Simulation summary

orthorhombic In2 Os1 (space group Fddd) by hybrid DFT (HSE06) => calculated band gap 0.50 eV
tetragonal Ir3 Mo1 Ta4 (space group I4/mmm), with the lattice vectors of Zr₄MoIr₃ by hybrid DFT (HSE06) => calculated band gap 0.00 eV
tetragonal Ag1 Se1 (space group I4/m), -1.2% [001] uniaxial strain by hybrid DFT (HSE06) => calculated band gap 0.00 eV
monoclinic Pt1 Se6 Ti2 (space group C2/m), under 6 GPa by DFT (r2SCAN) => calculated band gap 0.00 eV
monoclinic N2 Ti1 Zr1 (space group C2) by hybrid DFT (HSE06) => calculated band gap 0.00 eV
tetragonal Hf8 Ni1 Pd1 (space group P4/mmm) by DFT (PBEsol) => calculated band gap 0.00 eV
monoclinic C₇H₈As₂O₂ (space group Cc) by PBEsol+D3(BJ) => calculated band gap 0.63 eV
cubic antiperovskite Ca₃GeO, under 3 GPa by B3LYP => calculated band gap 0.96 eV [observed: Ca3GeO (Imma) at ambient pressure: band gap 0.8 eV (powder, diffuse reflectance)]
rhombohedral Bi1 O6 Pb2 Sc1 (space group R3̄), -0.75% [0001] uniaxial strain by DFT (PBEsol) => calculated band gap 1.30 eV
IrN2 (space group P21/c), +1% uniaxial strain along [010] by hybrid DFT (HSE06) => calculated band gap 1.10 eV
TiMo3SSe7 (space group Cm), at 1 GPa by r2SCAN+D3(BJ) => calculated band gap 0.00 eV
orthorhombic F6 Mn1 Sr2 (space group Cmce) by hybrid DFT (HSE06) => calculated band gap 5.18 eV
tetragonal Cd5 O1 Te4 (space group I4̄m2), under 0.5 GPa by AK13 => calculated band gap 1.47 eV
cubic B6 Ir21 Sn2 (space group Fm3̄m) by SCAN+rVV10 => calculated band gap 0.00 eV
orthorhombic C1 Hf4 N3 (space group Cmmm) by hybrid DFT (HSE06) => calculated band gap 0.00 eV
monoclinic Ge2 Ru3 Si2 Zr1 (space group Pm) by hybrid DFT (HSE06) => calculated band gap 0.00 eV
CaHF (space group P-43m) by WC => calculated band gap 3.60 eV
monoclinic C₂₆H₁₂Br₄GaS₁₄ (space group P2₁/m) by HSE06+D3(BJ) => calculated band gap 0.00 eV
orthorhombic Al1 As1 Ga1 P1 (space group Pmm2), (100) plane strained biaxially by +0.75% by DD-RSH-CAM => calculated band gap 1.82 eV
CsCl-type RuGa, (001) plane strained biaxially by +0.75% by SCAN => calculated band gap 0.00 eV
monoclinic As1 B2 In4 N4 P1 (space group Cm) by DFT (LDA) => calculated band gap 0.00 eV
hexagonal Ca1 Pt3 Si2 (space group P6/mmm) by DFT (LDA) => calculated band gap 0.00 eV
orpiment (As₂S₃) by rev-vdW-DF2 => calculated band gap 1.56 eV [observed: band gap 2.6 eV (orpiment, approximate)]
Y3RuTl3Ge2 (space group P-62m) by hybrid DFT (HSE06) => calculated band gap 0.00 eV